Benchmark for Pd2ZrGa (Fm-3m)

Lattice constant a: calculated: vdW-DF-cx 6.383 Å; PBE0 6.409 Å; r²SCAN+rVV10 6.388 Å; B3LYP 6.501 Å; r²SCANh 6.399 Å; r2SCAN 6.413 Å; PBE 6.458 Å; vdW-DF2 6.642 Å; HSE06 6.409 Å; SCAN 6.39 Å; LDA 6.315 Å; optB88-vdW 6.454 Å; LAK 6.522 Å; PBEsol 6.369 Å | measured: 6.375 Å (polycrystal, powder XRD)